{"compound": "ScBi2FeO6", "space_group": "R3", "method": "DFT (PBEsol)", "largest on-site spin moment [Bohr magnetons]": 3.909}
{"compound": "Fe5Co6Pt", "space_group": "Pmmm, #47", "system": "[100]–[001] shear strain: +1.8%", "method": "DFT-LDA", "net spin moment [μ_B/atom]": 1.89}
{"compound": "brookite TiO2", "space_group": "Pbca", "system": "+1.6% biaxial strain in the (010) plane", "method": "DFT (PBEsol)", "first-shell O bond distance (max.) [Å]": 2.068, "ε⊥ (normal to the (010) plane) [%]": -1.799}
{"compound": "NbW2MoS8", "space_group": "P-6m2, #187", "method": "PBE+D3(BJ)", "ΔHf [eV atom⁻¹]": -1.01}
{"compound": "Ge3N4", "space_group": "P31c", "system": "-0.8% biaxial strain in the (0001) plane", "method": "r2SCAN meta-GGA", "lowest zone-center optical phonon frequency (negative if imaginary) [cm^-1]": 117.0, "average ε∞": 4.752, "mean long-wavelength refractive index": 2.180, "optical birefringence (extraordinary minus ordinary)": 0.007, "lab value": "unstrained Ge3N4 (Fd-3m): refractive index = 2.4 (Brillouin scattering combined with laser ultrasonics)"}
{"compound": "copper (Cu)", "space_group": "I4/mmm, #139", "method": "DFT (PBEsol)", "remark": "doubtful: the cell is unstable against strain in DFT", "elastic stiffness c11 [GPa]": 150.5, "elastic stiffness c12 [GPa]": 175.0, "elastic stiffness c13 [GPa]": 159.8, "elastic stiffness c33 [GPa]": 174.8, "elastic stiffness c44 [GPa]": 106.3}
{"compound": "PbLa2TiO6", "space_group": "R-3, #148", "method": "DFT (PBE)", "lowest zone-center optical phonon frequency (negative if imaginary) [cm^-1]": 68.09, "average ε∞": 6.167, "mean long-wavelength refractive index": 2.483, "optical birefringence (extraordinary minus ordinary)": -0.091}
{"compound": "B2AlP2As", "space_group": "P3m1, #156", "system": "+2.4% strain along [0001], no Poisson relaxation", "method": "DFT (PBE)", "mean nearest-neighbour distance [Å]": 2.069, "distance from phosphorus to the closest atom in its first coordination shell [Å]": 1.989, "first-shell P bond distance (max.) [Å]": 2.111}
{"compound": "HfPtS4", "space_group": "P2/m", "system": "-0.8% uniaxial strain along [001]", "method": "DFT-LDA", "hole effective mass (harmonic mean over directions) [m₀]": 0.532}
{"compound": "Mo3SnTe8", "system": "nanosheet", "method": "PBE+D3(BJ)", "remark": "doubtful", "work function Φ [eV]": 4.53}
{"compound": "MnRuPtGa", "space_group": "F-43m", "method": "PET-OMat-S (machine-learned potential)", "ΔHf [eV atom⁻¹]": -0.37}
{"compound": "In3Ga2AlSb6", "space_group": "Cm, #8", "method": "DFT (PBE)", "volume per atom [Å^3/atom]": 33.2}
{"compound": "Co2Ag", "space_group": "I4/mcm", "method": "DFT (PBEsol)", "volume per atom [Å^3/atom]": 13.9}
{"compound": "2H-tungsten ditelluride", "method": "vdW-DF-C09", "remark": "doubtful", "hole effective mass (harmonic mean over directions) [m₀]": 0.475}
{"compound": "La2FeAlO6", "space_group": "P4/mmm, #123", "system": "pressurized to 1.5 GPa", "method": "DFT (PBE)", "density of states N(E) averaged over approximately EF ± 0.2 eV [states/eV per atom]": 0.273, "degree of spin polarisation around EF [%]": -57.62}
{"compound": "Ru3PtPdNi", "space_group": "Pmm2", "system": "on the lattice of Fe3PtPdNi", "method": "DFT (PBEsol)", "density of states N(E) averaged over approximately EF ± 0.2 eV [states/eV per atom]": 1.308}
{"compound": "BaCaNb2O6", "space_group": "P4/mmm, #123", "method": "WC", "remark": "doubtful", "density of states N(E) averaged over approximately EF ± 0.2 eV [states/eV per atom]": 0.245}
{"compound": "ordered In0.75Ga0.25N", "space_group": "Pm, #6", "method": "DFT (PBE)", "volume per atom [Å^3/atom]": 15.0}
{"compound": "AuGaSSe", "space_group": "P-6m2, #187", "method": "r2SCAN+D4", "density of states N(E) averaged over approximately EF ± 0.2 eV [states/eV per atom]": 0.320}
{"compound": "LaYO3", "space_group": "P3m1", "method": "TPSS", "conduction-band effective mass [m₀]": 1.01}
{"compound": "In2AlGaO6", "space_group": "R3, #146", "method": "DFT (PBE)", "hole effective mass (harmonic mean over directions) [m₀]": 1.756, "arithmetic mean of the Voigt and Reuss shear moduli [GPa]": 79.18, "VRH Young's modulus [GPa]": 204.3, "elastic stiffness c11 [GPa]": 320.2, "elastic stiffness c12 [GPa]": 142.1}
{"compound": "ordered Hf0.75Zr0.25O2", "space_group": "P-4m2, #115", "system": "ε_biax = -1% in the (100) plane", "method": "PET-MAD-S 1.6 (machine-learned potential)", "total energy per atom referenced to zero strain [meV/atom]": 2.131, "mean in-plane stress σ∥ (positive = tensile) [GPa]": -3.190}
{"compound": "cubic GeTe", "space_group": "Fm-3m", "system": "-3% biaxial strain in the (001) plane", "method": "r2SCAN meta-GGA", "calculated band gap Eg [eV]": 0.00, "lab value": "unstrained GeTe (distorted rock salt, R3m): band gap = 0.6 eV"}
{"compound": "Pt3CoAl4", "space_group": "R3, #146", "method": "PET-OMat-S (machine-learned potential)", "volume per atom [Å^3/atom]": 14.2}
{"compound": "rubidium telluride (Rb2Te)", "space_group": "P63/mmc, #194", "system": "cell parameters taken from K2Te", "method": "HSE06@PBE", "calculated band gap Eg [eV]": 2.97, "lab value": "unstrained Rb2Te (phase not stated): band gap = 3.3 eV"}
{"compound": "Pd5Al3", "space_group": "Pbam, #55", "system": "ε_biax = -1.5% in the (010) plane", "method": "DFT (PBEsol)", "volume per atom [Å^3/atom]": 13.9}
{"compound": "WAg", "space_group": "Cmmm, #65", "method": "DFT (PBEsol)", "volume per atom [Å^3/atom]": 16.0}
{"compound": "AuIn", "space_group": "R-3m", "method": "r2SCAN+rVV10", "remark": "doubtful: it relaxed to a cell whose proportions differ from the given one's by over 8%", "ΔHf [eV atom⁻¹]": -0.19, "lab value": "AuIn (phase not stated): formation enthalpy = -0.234 eV/atom (298.15 K)"}
{"compound": "FeCo3Ni", "space_group": "Cm, #8", "system": "(001)-plane biaxial strain: -2.25%, cell clamped out of plane", "method": "PET-OMat-S (machine-learned potential)", "total energy per atom referenced to zero strain [meV/atom]": 10.48, "mean in-plane stress σ∥ (positive = tensile) [GPa]": -4.151}
{"compound": "In7GaAs8", "space_group": "Pm", "method": "r2SCAN meta-GGA", "calculated smallest direct gap [eV]": 0.242}
{"compound": "Ga2AlN3", "space_group": "I-4m2, #119", "method": "DFT (PBEsol)", "hole effective mass (harmonic mean over directions) [m₀]": 0.479, "arithmetic mean of the Voigt and Reuss shear moduli [GPa]": 109.4, "VRH Young's modulus [GPa]": 275.9, "elastic stiffness c11 [GPa]": 374.6, "elastic stiffness c12 [GPa]": 54.35}
{"compound": "InGa3P3As", "space_group": "Amm2, #38", "method": "MACE-MPA-0 (machine-learned potential)", "ΔHf [eV atom⁻¹]": -0.36}